| Compound | Space group | Case | experiment | Theory | Remark | Result |
|---|---|---|---|---|---|---|
| V5In | Cmmm | - | - | DFT (r2SCAN) | - | density 7.062 g/cm³; mean distance to the nearest neighbour 2.508 Å; lattice constant a 4.460 Å; lattice constant b 12.49 Å; lattice constant c 3.119 Å; mean distance from the In site to its 14 nearest neighbours 2.888 Å |
| CaF6Rb2Zn | Fm-3m, cubic | - | - | AK13 | - | mean electronic relative permittivity 2.059; long-wavelength refractive index (mean over directions) 1.435; birefringence (extraordinary less ordinary index) 0.000 |
| NbPdTa2 | P4/mmm, tetragonal | - | - | DFT-PBEsol | - | lowest optical phonon at the zone centre (negative if imaginary) 88.38 cm⁻¹ |
| C2CdSiZr4 | P-6m2, hexagonal | - | - | DFT (r2SCAN) | - | volume 17.3 Å³/atom |
| CdS2Sn | P3m1, trigonal | on the lattice of SnHgS2 | - | DFT-PBEsol | without LO-TO splitting | top optical phonon 328 cm-1 |
| HfNbAsP | P-6m2 | - | - | DFT (r2SCAN) | - | energy of formation -1.08 eV/atom |
| Lu2O7ScTa | Cmcm, orthorhombic | - | - | hybrid DFT (HSE06) | - | volume 12.4 Å³/atom |
| TaTi2W3 | P4/mmm, tetragonal | - | - | DFT (r2SCAN) | - | phonon-limited resistivity at 300 K 24.4 μΩ cm |
| Ag4Au4Ge | I4/mmm, tetragonal | - | - | BLYP | doubtful: it includes the strain energy of another functional's geometry | energy of formation 0.11 eV/atom |
| Ga2MgO6Sn | P-3m1, trigonal | - | - | rVV10 | doubtful: two programs disagree under rVV10 | lattice thermal conductivity along the c axis at 300 K 3.300 W/(m K) |
| tetragonal HfO2 | - | - | HfO2 (P21/c): volume 11.53 Å³/atom (diffraction) | PET-MAD-S 1.6+D3(BJ) (machine-learned potential) | - | volume 11.0 Å³/atom |
| ScSi6Y2 | P6/mmm, hexagonal | - | - | PET-OMAD-S (machine-learned potential) | - | elastic constant C11 124.4 GPa; elastic constant C12 130.6 GPa; elastic constant C13 44.93 GPa; elastic constant C33 132.8 GPa; elastic constant C44 42.81 GPa |
| AsCuNa2S4 | I-42m, tetragonal | - | - | HISS | - | volume 22.9 Å³/atom |
| MgO4Sn3 | I4mm, tetragonal | - | - | r²SCAN+rVV10 | - | volume 16.8 Å³/atom |
| NNi3 | P6322, hexagonal | +1.2% biaxial strain in the (10-10) plane | - | DFT (r2SCAN) | - | lowest optical phonon at the zone centre (negative if imaginary) 137.7 cm⁻¹ |
| AsB3N2 | P3m1, trigonal | at 8 GPa | - | hybrid DFT (HSE06) | - | density of states within about 0.2 eV of the Fermi level 0.060 states/eV per atom |
| As4Ga2SiZn | I-42m, tetragonal | - | - | hybrid DFT (HSE06) | without LO-TO splitting | top optical phonon 393 cm-1 |
| AlHfIrMg | F-43m, cubic | - | - | DFT (r2SCAN) | - | onset of strong absorption (10 per μm) 2.000 eV; reflectance at 589 nm 51.41 %; refractive index at 589 nm 5.841; extinction coefficient at 589 nm 1.132; refractive index at 193 nm 1.743; extinction coefficient at 193 nm 2.392 |
| GaIn2Nb3Ru6 | Immm, orthorhombic | - | - | DFT (r2SCAN) | - | density 10.58 g/cm³; mean distance to the nearest neighbour 2.682 Å; lattice constant a 4.439 Å; lattice constant b 6.288 Å; lattice constant c 13.32 Å; mean distance from Ga to its 8 nearest neighbours 2.674 Å |
| CuMg4Ni | I422, tetragonal | - | - | PET-OMat-S (machine-learned potential) | - | bulk modulus 57 GPa |
| ilmenite-type MnNiO3 | - | -1% biaxial strain in the (0001) plane | unstrained MnNiO3 (ilmenite, R-3): saturation moment per atom 0.14 μB (approximate, per formula unit) | optB88-vdW+U | - | net moment 0.20 μB/atom |
| hcp Rh | P63/mmc, hexagonal | - | Rh (Fm-3m): volume 13.75 Å³/atom (diffraction) | PET-OMAD-S (machine-learned potential) | - | volume 13.5 Å³/atom |
| ordered Mg0.5Cd0.25Zn0.25S | I-42m, tetragonal | - | - | DFT (r2SCAN) | - | density 3.276 g/cm³; mean distance to the nearest neighbour 2.396 Å; lattice constant a 5.670 Å; lattice constant c 11.18 Å; mean distance from S to its 4 nearest neighbours 2.446 Å |
| ordered Sn0.375Ge0.25Si0.375 | P3m1, trigonal | - | - | WC | - | energy of formation 0.16 eV/atom |